We ran PET-MAD-S 1.6 (machine-learned potential) on Ge6Si5Zr in P3m1 (remark: without LO-TO splitting) and found that its highest Γ-point phonon frequency is 403 cm^-1.

When the Rh-Cu-Al compound RhCuAl in P3m1 is calculated with PET-OMat-S (machine-learned potential) (remark: without LO-TO splitting), the highest Γ-point phonon frequency is 355 cm^-1.

Experimentally, Li2CO3 (C2/c) has a highest zone-centre phonon of 1468 cm⁻¹ (powder, ATR infrared spectroscopy). We ran MACE-MPA-0 (machine-learned potential) on high-pressure hexagonal dilithium carbonate (remark: without LO-TO splitting) and found that its highest Γ-point phonon frequency is 1370 cm^-1.

Experiment gives unstrained CuGaSe2 (I-42d) a highest zone-centre phonon of 257 cm⁻¹ (polarised infrared reflectivity). When chalcopyrite CuGaSe2 in I-42d (+1.6% biaxial strain in the (001) plane, other dimensions held) is calculated with GGA-PBEsol (remark: without LO-TO splitting), the highest Γ-point phonon frequency is 230 cm^-1.

When the Ti-Mo-Rh-Co compound TiMoRh3Co3 in P4mm is calculated with GGA-PBEsol (remark: without LO-TO splitting), the highest Γ-point phonon frequency is 266 cm^-1.

We ran GGA-PBEsol on ordered SrHf0.5Zr0.5O3 in I4/m (remark: without LO-TO splitting) and found that its highest Γ-point phonon frequency is 813 cm^-1.

When the Na-Mg-Sn compound Na2MgSn in P6_3/mmc is calculated with MACE-MPA-0 (machine-learned potential) (remark: without LO-TO splitting), the highest Γ-point phonon frequency is 215 cm^-1.

When ordered CuTlS0.5Se1.5 in C2 is calculated with PET-OMat-S (machine-learned potential) (remark: without LO-TO splitting), the highest Γ-point phonon frequency is 272 cm^-1.

When a sheet of Al4TeSe2S is calculated with LDA (remark: without LO-TO splitting), the highest Γ-point phonon frequency is 462 cm^-1.

When ordered Hf0.25Ti0.75O2 in Immm (+2.25% biaxial strain parallel to (001)) is calculated with GGA-PBEsol (remark: without LO-TO splitting), the highest Γ-point phonon frequency is 776 cm^-1.

We ran PET-OMAD-S (machine-learned potential) on AsGaIn2N2 in Imm2 (remark: without LO-TO splitting) and found that its highest Γ-point phonon frequency is 507 cm^-1.

Experimentally, Si0.5Ge0.5 (diamond-type random alloy, Fd-3m) has a highest zone-centre phonon of 490 cm⁻¹ (film, 300 K, Raman scattering). We ran GGA-PBEsol on ordered Si0.5Ge0.5 in R-3m (-1% biaxial strain parallel to (11-20)) (remark: without LO-TO splitting) and found that its highest Γ-point phonon frequency is 478 cm^-1.

When CaMg2Sb2 in P-3m1 is calculated with GGA-PBEsol (remark: without LO-TO splitting), the highest Γ-point phonon frequency is 256 cm^-1.

When LiHgP in F-43m (+3% biaxial strain in the (111) plane, other dimensions held) is calculated with LDA (remark: without LO-TO splitting), the highest Γ-point phonon frequency is 254 cm^-1.

We ran SevenNet-l3i5 (machine-learned potential) on YScAlN3 (yttrium scandium aluminum nitride) in P2_1 (remark: without LO-TO splitting) and found that its highest Γ-point phonon frequency is 691 cm^-1.

We ran r²SCAN on AlB2-type TiB2 in P6/mmm (remark: without LO-TO splitting) and found that its highest Γ-point phonon frequency is 893 cm^-1.

When W4Se5Te3 in Cm is calculated with SevenNet-0+D3(BJ) (machine-learned potential) (remark: without LO-TO splitting), the highest Γ-point phonon frequency is 275 cm^-1.

We ran GGA-PBE on ordered Ba0.5Sr0.5TiO3 in P4mm (remark: without LO-TO splitting) and found that its highest Γ-point phonon frequency is 766 cm^-1.

When Ca2TiSnO6 (calcium titanium tin oxide) in I4/m (at the lattice parameters of Sr2TiSnO6) is calculated with GGA-PBEsol (remark: without LO-TO splitting), the highest Γ-point phonon frequency is 738 cm^-1.

When ordered W0.5Mo0.5S2 in P-6m2 (+2% biaxial strain parallel to (0001)) is calculated with PBE+D3(BJ) (remark: without LO-TO splitting), the highest Γ-point phonon frequency is 458 cm^-1.

We ran GGA-PBEsol on a sheet of TaSnTe4 (+2% biaxial strain in its plane) (remark: without LO-TO splitting) and found that its highest Γ-point phonon frequency is 173 cm^-1.

We ran GGA-PBEsol on the Ti-W compound TiW in Cmmm (+2% biaxial strain parallel to (001)) (remark: without LO-TO splitting) and found that its highest Γ-point phonon frequency is 230 cm^-1.

We ran r2SCAN+D3(BJ) on CdSnO2 in P4mm (at 1 GPa) (remark: without LO-TO splitting) and found that its highest Γ-point phonon frequency is 503 cm^-1.

We ran MACE-MPA-0 (machine-learned potential) on the Co-Cu-Al compound Co2CuAl in P-6m2 (remark: without LO-TO splitting) and found that its highest Γ-point phonon frequency is 314 cm^-1.

When Cu2InGaO4 in P-3m1 (+3.38% shear strain between [1-100] and [0001]) is calculated with SevenNet-l3i5 (machine-learned potential) (remark: without LO-TO splitting), the highest Γ-point phonon frequency is 691 cm^-1.

We ran PET-OMat-S (machine-learned potential) on Mo3NbO8 in P2/m (remark: without LO-TO splitting) and found that its highest Γ-point phonon frequency is 665 cm^-1.

We ran SevenNet-0 (machine-learned potential) on the Fe-Co-Pt-Pd compound Fe3Co4PtPd4 in Pmm2 (remark: without LO-TO splitting) and found that its highest Γ-point phonon frequency is 210 cm^-1.

In the lab, unstrained MgCO3 (R-3c) shows a highest zone-centre phonon of 1446 cm⁻¹ (single crystal, Raman). When magnesite (magnesium carbonate) in R-3c (+3% biaxial (0001) strain at constant perpendicular cell length) is calculated with PET-MAD-S 1.6 (machine-learned potential) (remark: without LO-TO splitting), the highest Γ-point phonon frequency is 1407 cm^-1.

We ran GGA-PBEsol on BiCuSeO in P4/nmm (-3% biaxial strain in the (110) plane) (remark: without LO-TO splitting) and found that its highest Γ-point phonon frequency is 460 cm^-1.

When InAs (P63mc) is measured, the highest zone-centre phonon is 217.2 cm⁻¹ (nanostructure, 78 K, Raman scattering). When wurtzite indium(III) arsenide in P6_3mc (+1% biaxial strain parallel to (11-20)) is calculated with LDA (remark: without LO-TO splitting), the highest Γ-point phonon frequency is 217 cm^-1.

We ran MACE-MPA-0 (machine-learned potential) on the W-Mn-Pt compound W3Mn3Pt2 in P-6m2 (remark: without LO-TO splitting) and found that its highest Γ-point phonon frequency is 189 cm^-1.

When Hg5Se4Te in I-4m2 (+1% uniaxial strain along [001]) is calculated with GGA-PBEsol (remark: without LO-TO splitting), the highest Γ-point phonon frequency is 162 cm^-1.